{"compound": "monoclinic H2VO3", "space_group": "C2/c", "system": "non-spin-polarized", "method": "r2SCAN+D3(BJ)", "a [Å]": 10.53, "cell parameter along the c axis [Å]": 5.641, "theoretical density [g/cm^3]": 3.549, "expt.": "H2VO3 (duttonite, C2/c): density 3.24 g/cm³"}
{"compound": "rhombohedral Ga7P5Sb2", "space_group": "R3m", "system": "(10-10)-plane biaxial strain: -0.75%", "method": "PBEsol", "a [Å]": 3.991, "cell parameter along the c axis [Å]": 67.93, "theoretical density [g/cm^3]": 4.746, "mean nearest-neighbour distance [Å]": 2.377, "min. P–1NN distance [Å]": 2.327, "maximum first-shell bond length around phosphorus [Å]": 2.411}
{"compound": "tetragonal ordered TiIn0.8Ga0.2", "space_group": "P4/mmm", "system": "ε_[110] = -3%, uniaxial", "method": "r2SCAN", "a [Å]": 2.917, "cell parameter along the c axis [Å]": 21.27, "theoretical density [g/cm^3]": 7.055, "mean nearest-neighbour distance [Å]": 2.864, "min. Ti–1NN distance [Å]": 2.739, "maximum first-shell bond length around titanium [Å]": 3.065}
{"compound": "monoclinic TaWMo2S8", "space_group": "Cm", "system": "(100)-plane biaxial strain: -3.6%", "method": "r2SCAN+D3(BJ)", "a [Å]": 25.31, "unit-cell edge length b [Å]": 3.098, "cell parameter along the c axis [Å]": 5.368, "theoretical density [g/cm^3]": 6.566, "mean nearest-neighbour distance [Å]": 2.389, "min. Ta–1NN distance [Å]": 2.409}
{"compound": "orthorhombic Ba2CuO3", "space_group": "Immm", "method": "r2SCAN", "a [Å]": 3.798, "unit-cell edge length b [Å]": 4.116, "cell parameter along the c axis [Å]": 13.07, "theoretical density [g/cm^3]": 6.279, "mean nearest-neighbour distance [Å]": 2.199, "min. O–1NN distance [Å]": 1.922}
{"compound": "hexagonal Hf3Rh2PdAl3", "space_group": "P-62m", "method": "r2SCAN", "a [Å]": 7.133, "cell parameter along the c axis [Å]": 3.452, "theoretical density [g/cm^3]": 10.14, "mean nearest-neighbour distance [Å]": 2.643}
{"compound": "C12F8N4S2", "space_group": "C2/m", "system": "at 4.5 GPa", "method": "r2SCAN+D3(BJ)", "remark": "doubtful: the cell may not be fully relaxed", "a [Å]": 9.796, "unit-cell edge length b [Å]": 5.529, "cell parameter along the c axis [Å]": 10.08, "theoretical density [g/cm^3]": 2.534, "mean nearest-neighbour distance [Å]": 1.356, "min. F–1NN distance [Å]": 1.296}
{"compound": "rhombohedral BaSrPBr", "space_group": "R3m", "method": "r2SCAN", "a [Å]": 4.578, "cell parameter along the c axis [Å]": 22.95, "theoretical density [g/cm^3]": 4.016, "mean nearest-neighbour distance [Å]": 3.154}
{"compound": "B1 yttrium monosulfide", "method": "r2SCAN", "a [Å]": 5.524, "theoretical density [g/cm^3]": 4.768, "mean nearest-neighbour distance [Å]": 2.762, "minimum pair distance r_min around Y sites [Å]": 2.762, "expt.": "a = 5.492 Å, density 4.95 g/cm³ (cubic, theoretical density)"}
{"compound": "tetragonal Nb3Se2", "space_group": "I4/mmm", "system": "(001)-plane biaxial strain: +2%", "method": "r2SCAN+D3(BJ)", "a [Å]": 3.461, "cell parameter along the c axis [Å]": 16.50, "theoretical density [g/cm^3]": 7.340, "mean nearest-neighbour distance [Å]": 2.716, "min. Se–1NN distance [Å]": 2.711, "maximum first-shell bond length around selenium [Å]": 2.738}
{"compound": "In5AlP2As4", "space_group": "P4mm", "system": "-2% uniaxial strain along [110]", "method": "PBEsol", "a [Å]": 3.882, "cell parameter along the c axis [Å]": 16.73, "theoretical density [g/cm^3]": 6.342, "mean nearest-neighbour distance [Å]": 2.670, "min. Al–1NN distance [Å]": 2.546, "maximum first-shell bond length around aluminum [Å]": 2.778}
{"compound": "trigonal ordered Cd0.375Zn0.625S0.5Se0.5", "space_group": "P3m1", "system": "at p = 4 GPa", "method": "HSE06", "a [Å]": 3.954, "cell parameter along the c axis [Å]": 26.29, "theoretical density [g/cm^3]": 5.171, "mean nearest-neighbour distance [Å]": 2.400, "min. Zn–1NN distance [Å]": 2.299, "maximum first-shell bond length around zinc [Å]": 2.424}
{"compound": "tetragonal CHN", "system": "at p = 2 GPa", "method": "HSE06+D3", "a [Å]": 4.043, "cell parameter along the c axis [Å]": 4.189, "theoretical density [g/cm^3]": 1.310, "mean nearest-neighbour distance [Å]": 1.105, "min. H–1NN distance [Å]": 1.083, "maximum first-shell bond length around hydrogen [Å]": 1.083, "expt.": "CHN (phase I (tetragonal, high-temperature), I4mm) at ambient pressure: a = 4.63, c = 4.34 Å (diffraction)"}
{"compound": "trigonal Sb6SeTe8", "space_group": "P3m1", "method": "r2SCAN+rVV10", "a [Å]": 4.265, "cell parameter along the c axis [Å]": 30.66, "theoretical density [g/cm^3]": 6.294, "mean nearest-neighbour distance [Å]": 3.011}
{"compound": "hexagonal Ba2PtCuSb2", "space_group": "P-6m2", "system": "(0001)-plane biaxial strain: +3%", "method": "r2SCAN", "a [Å]": 4.707, "cell parameter along the c axis [Å]": 9.636, "theoretical density [g/cm^3]": 6.978, "mean nearest-neighbour distance [Å]": 3.014, "min. Cu–1NN distance [Å]": 2.717, "maximum first-shell bond length around copper [Å]": 2.717}
{"compound": "monoclinic ordered Hf0.5Ti0.5Se2", "space_group": "C2", "method": "r2SCAN+D3(BJ)", "a [Å]": 12.65, "unit-cell edge length b [Å]": 7.307, "cell parameter along the c axis [Å]": 13.78, "theoretical density [g/cm^3]": 6.365, "mean nearest-neighbour distance [Å]": 2.568, "angle β between the conventional lattice vectors a and c [degrees]": 117.3}
{"compound": "orthorhombic MnFePt2Ni4", "space_group": "Pmm2", "system": "(001)-plane biaxial strain: -0.8%", "method": "PBEsol", "a [Å]": 3.594, "unit-cell edge length b [Å]": 3.638, "cell parameter along the c axis [Å]": 7.337, "theoretical density [g/cm^3]": 12.74, "mean nearest-neighbour distance [Å]": 2.519, "min. Ni–1NN distance [Å]": 2.486}
{"compound": "rhombohedral Cr3Mo3Si2", "space_group": "R-3", "system": "ε_[1-100] = -1%, uniaxial", "method": "r2SCAN", "a [Å]": 6.614, "cell parameter along the c axis [Å]": 16.29, "theoretical density [g/cm^3]": 8.023, "mean nearest-neighbour distance [Å]": 2.359, "min. Mo–1NN distance [Å]": 2.360, "maximum first-shell bond length around molybdenum [Å]": 2.945}
{"compound": "tetragonal Ta4Ni", "space_group": "I4/m", "method": "r2SCAN", "a [Å]": 7.097, "cell parameter along the c axis [Å]": 3.309, "theoretical density [g/cm^3]": 15.59, "mean nearest-neighbour distance [Å]": 2.750}
{"compound": "tetragonal U2RhCd8", "space_group": "P4/mmm", "method": "PBEsol", "a [Å]": 5.384, "cell parameter along the c axis [Å]": 8.312, "theoretical density [g/cm^3]": 10.19, "mean nearest-neighbour distance [Å]": 2.724}
{"compound": "monoclinic C6H10Se6", "space_group": "C2", "system": "at p = 6 GPa", "method": "r2SCAN+D3(BJ)", "a [Å]": 14.62, "unit-cell edge length b [Å]": 5.316, "cell parameter along the c axis [Å]": 6.584, "theoretical density [g/cm^3]": 3.685, "mean nearest-neighbour distance [Å]": 1.337, "d_avg (Se site to first-shell neighbours) [Å]": 1.785}
{"compound": "VTe", "space_group": "Cmcm", "system": "+1.2% uniaxial strain along [100]", "method": "PBEsol", "a [Å]": 4.257, "unit-cell edge length b [Å]": 7.219, "cell parameter along the c axis [Å]": 5.406, "theoretical density [g/cm^3]": 7.138, "mean nearest-neighbour distance [Å]": 2.738, "min. V–1NN distance [Å]": 2.703}
{"compound": "trigonal PdCu2Te6", "space_group": "P-31m", "system": "(0001)-plane biaxial strain: +0.5%", "method": "r2SCAN", "a [Å]": 7.013, "cell parameter along the c axis [Å]": 5.109, "theoretical density [g/cm^3]": 7.625, "mean nearest-neighbour distance [Å]": 2.710, "min. Cu–1NN distance [Å]": 2.714, "maximum first-shell bond length around copper [Å]": 2.714}
{"compound": "beta-cobalt tetraborate", "system": "non-spin-polarized", "method": "r2SCAN", "a [Å]": 10.80, "unit-cell edge length b [Å]": 6.345, "cell parameter along the c axis [Å]": 5.104, "theoretical density [g/cm^3]": 4.067, "mean nearest-neighbour distance [Å]": 1.498, "expt.": "CoB4O7 (Cmcm): a = 10.87 Å (single crystal, single-crystal diffraction, on the paper's own axes)"}
{"compound": "orthorhombic V2Cu", "space_group": "Fmmm", "system": "(001)-plane biaxial strain: +2.4%", "method": "r2SCAN", "a [Å]": 3.246, "unit-cell edge length b [Å]": 3.933, "cell parameter along the c axis [Å]": 12.19, "theoretical density [g/cm^3]": 7.061, "mean nearest-neighbour distance [Å]": 2.550, "min. V–1NN distance [Å]": 2.550}
{"compound": "monoclinic VTi5C6", "space_group": "C2/m", "system": "(100)-plane biaxial strain: +1.5%", "method": "r2SCAN", "a [Å]": 5.238, "unit-cell edge length b [Å]": 9.258, "cell parameter along the c axis [Å]": 5.345, "theoretical density [g/cm^3]": 4.937, "mean nearest-neighbour distance [Å]": 2.148, "min. C–1NN distance [Å]": 2.136}
{"compound": "orthorhombic Mn3PtPdNi7", "space_group": "Pmmm", "system": "at p = 1.5 GPa", "method": "PBEsol", "a [Å]": 3.637, "unit-cell edge length b [Å]": 3.654, "cell parameter along the c axis [Å]": 10.46, "theoretical density [g/cm^3]": 10.48, "mean nearest-neighbour distance [Å]": 2.483, "min. Pd–1NN distance [Å]": 2.578}
{"compound": "SnSi4C5", "space_group": "Cm", "method": "r2SCAN", "a [Å]": 10.53, "unit-cell edge length b [Å]": 3.168, "cell parameter along the c axis [Å]": 7.787, "theoretical density [g/cm^3]": 4.274, "mean nearest-neighbour distance [Å]": 1.904, "angle β between the conventional lattice vectors a and c [degrees]": 119.4}
{"compound": "rhombohedral Te2Se", "space_group": "R3m", "system": "(0001)-plane biaxial strain: +1.2%", "method": "HSE06+D3", "a [Å]": 4.085, "cell parameter along the c axis [Å]": 19.42, "theoretical density [g/cm^3]": 5.932, "mean nearest-neighbour distance [Å]": 2.876, "min. Te–1NN distance [Å]": 2.822, "maximum first-shell bond length around tellurium [Å]": 2.985}
{"compound": "rhombohedral CSi5", "space_group": "R32", "system": "(0001)-plane biaxial strain: -0.5%", "method": "HSE06", "a [Å]": 6.134, "cell parameter along the c axis [Å]": 17.61, "theoretical density [g/cm^3]": 2.646, "mean nearest-neighbour distance [Å]": 2.023, "min. C–1NN distance [Å]": 1.729, "maximum first-shell bond length around carbon [Å]": 1.729}
{"compound": "orthorhombic ordered Zn0.75Hg0.25S0.75Te0.125Se0.125", "space_group": "Imm2", "system": "(001)-plane biaxial strain: -0.8%", "method": "HSE06", "a [Å]": 7.942, "unit-cell edge length b [Å]": 7.964, "cell parameter along the c axis [Å]": 11.48, "theoretical density [g/cm^3]": 5.453, "mean nearest-neighbour distance [Å]": 2.393, "min. Te–1NN distance [Å]": 2.587}
{"compound": "V3Cr4", "space_group": "R-3", "method": "r2SCAN", "a [Å]": 10.79, "cell parameter along the c axis [Å]": 4.995, "theoretical density [g/cm^3]": 7.144, "mean nearest-neighbour distance [Å]": 2.480, "min. Cr–1NN distance [Å]": 2.475, "maximum first-shell bond length around chromium [Å]": 2.522}